Computed values

HSE06 run on GeS (germanium(II) sulfide), 2D sheet, with the lattice vectors of GeSe finished: electron affinity = 3.31 eV
r²SCAN run on PdAs2 (Pa-3) finished: volume = 18.3 Å³/atom; vs expt.: volume 17.87 Å³/atom (diffraction)
PW91 run on monoclinic caustic soda (P2_1/m), +0.75% isotropic strain within the (010) plane finished: calculated smallest direct gap = 3.130 eV
LDA run on InGaTe3 (Cm) finished: volume = 29.6 Å³/atom
r²SCAN run on NbB2 (niobium diboride) (P6/mmm), with the lattice vectors of ZrB2 finished: calculated band gap = 0.00 eV; vs expt.: unstrained NbB2 (P6/mmm): band gap 0 eV (a metal, no gap)
PBE run on FeNi (P3m1), with the lattice vectors of RuNi finished: resistivity times mean free path, ρλ (mean over directions) = 8.442 10⁻¹⁶ Ω m², resistivity times mean free path, ρλ (in the basal plane) = 7.012 10⁻¹⁶ Ω m², resistivity times mean free path, ρλ (along c) = 14.26 10⁻¹⁶ Ω m²
rev-vdW-DF2 run on NbWS4 (P-6m2) finished: formation energy = -1.08 eV/atom
PBEsol run on TiSiC2 (R3m), +2% isotropic strain within the (0001) plane (remark: doubtful) finished: mean electron effective mass = 0.97 m_e
SCAN run on NbV3O8 (Cmmm), under +6.75% shear between [001] and [100] finished: net magnetic moment = 0.33 μB/atom
PBE run on CoBr2 (cobalt dibromide), 2D sheet, isotropic in-plane strain of -1.5% finished: net magnetic moment = 1.00 μB/atom
PBE run on InGaN2 (P3m1) (remark: without LO-TO splitting) finished: highest zone-center phonon frequency = 619 cm-1
SevenNet-l3i5 (machine-learned potential) run on Al4P3As (R3m), -2% uniaxial strain along [1-100] finished: energy relative to the unstrained cell = 2.855 meV/atom, uniaxial stress, positive in tension = -2.125 GPa
LDA run on InAlO3 (R3c), +1.5% axial strain in the [1-100] direction finished: hole mass (harmonic mean over directions) = 2.723 m_e
PBEsol run on ScIn2AlN4 (P3m1) (remark: doubtful) finished: mean electronic relative permittivity = 6.936, long-wavelength refractive index (mean over directions) = 2.634
r²SCAN run on HfZr2TiN4 (P2/m) finished: density of states within about 0.4 eV of the Fermi level = 0.356 states/eV per atom
r²SCAN run on RbAlF4 (Pmmn) finished: density = 3.840 g/cm³, mean distance to the nearest neighbour = 1.973 Å, lattice constant a = 7.208 Å, lattice constant b = 7.222 Å, lattice constant c = 6.262 Å, shortest distance from Al to another atom = 1.763 Å; vs expt.: a = 7.207, b = 7.212, c = 6.24 Å (diffraction, on the paper's own axes)
r²SCAN+D3(BJ) run on BiCl (bismuth(I) chloride) (C2/m) finished: density = 6.487 g/cm³, mean distance to the nearest neighbour = 2.830 Å, lattice constant a = 12.76 Å, lattice constant b = 4.165 Å, lattice constant c = 9.981 Å, β of the conventional cell = 109.3 °
PBEsol run on FeB4 (iron tetraboride) (Pnnm) finished: volume = 7.0 Å³/atom; vs expt.: volume 7.28 Å³/atom (diffraction)
PBEsol run on BaTiO3 (barium titanium oxide) (C222_1) finished: longest distance from Ba to its first shell of neighbours = 3.017 Å
GFN1-xTB (tight binding) run on ordered Sn0.125Ge0.625Si0.25 (R3m), -1.5% isotropic strain within the (0001) plane finished: density of states within about 0.2 eV of the Fermi level = 0.087 states/eV per atom, energy relative to the unstrained cell = 4.709 meV/atom, mean in-plane stress, positive in tension = -1.962 GPa
PBEsol run on AlGaHfMoO8 (Cm), +1.2% isotropic strain within the (010) plane finished: calculated band gap = 1.74 eV
PBEsol run on Mg4SSeTe2 (P-42m), -0.5% biaxial strain in the (001) plane finished: static dielectric constant = 7.7
GFN1-xTB (tight binding) run on HfTi3O8 (Pm), -2% biaxial strain in the (001) plane (remark: doubtful: it relaxed to a cell whose proportions differ from the given one's by over 8%) finished: hole mass (harmonic mean over directions) = 1.991 m_e, energy relative to the unstrained cell = 1.170 meV/atom, mean in-plane stress, positive in tension = -0.180 GPa
PBE run on LaCr2BO6 (R32) (remark: not the ground state; doubtful) finished: mean electron effective mass = 2.67 m_e